cubic TiMnRhSn (#216) / vdW-DF3-opt1 (remark: without LO-TO splitting) / highest optical phonon frequency at Γ 241 cm-1
cubic ZrFe₄Au (#216), -0.5% (001) biaxial strain / PBEsol (remark: without LO-TO splitting) / highest optical phonon frequency at Γ 322 cm-1
orthorhombic barium zincate (#63) / r2SCAN+D3(BJ)-ATM (remark: without LO-TO splitting) / highest optical phonon frequency at Γ 652 cm-1
Cu2ZnSiS2Te2 (C2), +1.5% biaxial strain in the (001) plane, other dimensions held / PET-MAD-S 1.6 (machine-learned potential) (remark: without LO-TO splitting) / highest optical phonon frequency at Γ 419 cm-1
Li2GeMoN4 (I-4) / MACE-MPA-0 (machine-learned potential) (remark: without LO-TO splitting) / highest optical phonon frequency at Γ 798 cm-1
tetragonal strontium titanate / rigid-ion Morse (force field) (remark: doubtful: the result may have an error that comes from the set-up or the analysis; without LO-TO splitting) / highest optical phonon frequency at Γ 689 cm-1; vs experiment: SrTiO3 (cubic perovskite, Pm-3m): highest zone-centre phonon = 546.1 cm⁻¹ (single crystal, 300 K, FTIR reflectivity)
orthorhombic Bi₂GeO₅ (#36), (100) plane strained biaxially by +1.5%, remaining dimensions unchanged / r2SCAN (remark: without LO-TO splitting) / highest optical phonon frequency at Γ 859 cm-1
triclinic Bi₂Sb₄O₈Se (#2) / r2SCAN (remark: without LO-TO splitting) / highest optical phonon frequency at Γ 700 cm-1
tetragonal Cs₂TaOBrCl₄ (#107) / r2SCAN+D3(BJ)-ATM (remark: without LO-TO splitting) / highest optical phonon frequency at Γ 927 cm-1
orthorhombic TaMoCoPt (#47) / r2SCAN (remark: without LO-TO splitting) / highest optical phonon frequency at Γ 248 cm-1
cubic Rb₂AgAsF₆ (#225), constrained to the Rb₂NaAsF₆ lattice / N12 (remark: without LO-TO splitting) / highest optical phonon frequency at Γ 507 cm-1
4H-Ag (P63/mmc), +2% biaxial strain in the (0001) plane / r2SCAN (remark: without LO-TO splitting) / highest optical phonon frequency at Γ 168 cm-1
hexagonal YZrCu₂Al₂ (#187) / r2SCAN (remark: without LO-TO splitting) / highest optical phonon frequency at Γ 324 cm-1
CaMg2Bi2 (P-3m1), +1.5% biaxial strain in the (0001) plane / r2SCAN (remark: without LO-TO splitting) / highest optical phonon frequency at Γ 238 cm-1
Mo2SSeTe2 (R3m), +2.4% biaxial strain in the (0001) plane / rVV10 (remark: without LO-TO splitting) / highest optical phonon frequency at Γ 372 cm-1
monoclinic PdAlTe₄ (#12), -0.8% (001) biaxial strain / PBEsol (remark: without LO-TO splitting) / highest optical phonon frequency at Γ 283 cm-1
orthorhombic Ni₂CuAl₃ (#65), at 5 gigapascals / EAM (force field) (remark: without LO-TO splitting) / highest optical phonon frequency at Γ 342 cm-1
rhombohedral Y₂In₂AlN₅ (#166), shear strain of +1.5% between the [0001] and [112̄0] directions / r2SCAN (remark: without LO-TO splitting) / highest optical phonon frequency at Γ 644 cm-1
cubic Cd₃ZnO₄ (#215), (110) plane strained biaxially by +1%, remaining dimensions unchanged / HSE06 (remark: without LO-TO splitting) / highest optical phonon frequency at Γ 496 cm-1
tetragonal Au₂HgSiTe₄ (#121) / PET-MAD-S 1.6 (machine-learned potential) (remark: without LO-TO splitting) / highest optical phonon frequency at Γ 320 cm-1
trigonal BiTeF (#156), uniaxial strain ε = -0.8% along [112̄0] / r2SCAN+D3(BJ) (remark: without LO-TO splitting) / highest optical phonon frequency at Γ 178 cm-1
tetragonal CdHgZn₂Te₄ (#111) / vdW-DF-cx (remark: without LO-TO splitting) / highest optical phonon frequency at Γ 181 cm-1
rhombohedral Ga₅PAsSb₃ (#160), constrained to the Al₅PAsSb₃ lattice / r2SCAN (remark: without LO-TO splitting) / highest optical phonon frequency at Γ 344 cm-1
orthorhombic NbZr₂TiN₂ (#38) / SevenNet-0 (machine-learned potential) (remark: without LO-TO splitting) / highest optical phonon frequency at Γ 548 cm-1